First-principles data

GeP, O substituting for P in a sheet, 1 in 18
functional: DFT-HSE06
calculated widest gap near the Fermi level: 0.649 eV
net spin moment of the cell: 1 μB
largest spin moment on one atom: 0.084 μB

Mg2SiO4 (P-3m1, No. 164)
functional: AM05
calculated widest gap near the Fermi level: 4.621 eV
calculated gap between filled and empty levels: 4.621 eV
experimental value: Mg2SiO4 (forsterite, olivine, Pnma): band gap = 8.8 eV (approximate)

Y2SSe2 (Immm, No. 71)
functional: AM05
calculated widest gap near the Fermi level: 1.010 eV
calculated gap between filled and empty levels: 1.010 eV

Cd2GeSe4 (I-4), P substituting for Se, 1 in 20
functional: DFT-HSE06
calculated widest gap near the Fermi level: 1.457 eV
calculated gap between filled and empty levels: 1.457 eV
net spin moment of the cell: 1 μB
largest spin moment on one atom: 0.458 μB

Gd2Sn2O7 (Fd-3m, No. 227), Se-for-O substitution (next to 4 Gd), 1 out of 28
functional: DFT-HSE06
calculated widest gap near the Fermi level: 3.725 eV
calculated gap between filled and empty levels: 3.725 eV
net spin moment of the cell: 56 μB
largest spin moment on one atom: 6.930 μB
experimental value: undoped Gd2Sn2O7 (Fd-3m): band gap = 4.9 eV (experimental value quoted from Pei et al.)

Ga3VO7 (R3m, No. 160)
functional: HSE12
calculated widest gap near the Fermi level: 5.450 eV
calculated gap between filled and empty levels: 5.450 eV

CaSb2F12, neutral F vacancy (site 1 of 6) in a sheet, 30 atoms per supercell
functional: DFT-HSE06
calculated widest gap near the Fermi level: 2.875 eV
calculated gap between filled and empty levels: 2.272 eV
net spin moment of the cell: 1 μB
largest spin moment on one atom: 0.153 μB

MgAg2GeTe4 (I-42m), neutral Mg-on-Ag antisite, 32-atom cell
functional: rev-vdW-DF2
calculated widest gap near the Fermi level: 0.499 eV
calculated gap between filled and empty levels: 0.000 eV